Computed values

According to DFT-PBEsol, trigonal AcCuTeO6 (P312, #149) (shear strain of +3.6% between the [11-20] and [0001] directions) has a largest spin moment on one atom of 0.930 μB, an energy relative to the unstrained cell of 3.334 meV/atom and a shear stress of 2.184 GPa.
When MnGa2Se4 (I-4) is measured, the ordered moment is 4.8 μB (for Mn, neutron powder diffraction at 4.2 and 3 K). According to vdW-DF2, MnGa2Se4 (I-4) has a largest spin moment on one atom of 4.199 μB.
According to LDA+U, tetragonal EuAgTeF (P4/nmm, #129) has a largest spin moment on one atom of 6.756 μB.
At the M06-SX level, antiperovskite Co3InN (with the lattice vectors of Co3PdN) shows a largest spin moment on one atom of 1.088 μB.
At the DFT-r2SCAN level, rhombohedral CsRhF6 (R-3, #148) shows a largest spin moment on one atom of 1.125 μB.
At the SOGGA level, TiReSeTe3 (P3m1) (remark: doubtful) shows a largest spin moment on one atom of 0.101 μB.
According to r²SCAN+rVV10, MnPdO4 (P-1) has a largest spin moment on one atom of 2.662 μB.
According to DFT-r2SCAN, Ba2FeTaO6 (Fm-3m) (remark: not the ground state) has a largest spin moment on one atom of 4.092 μB.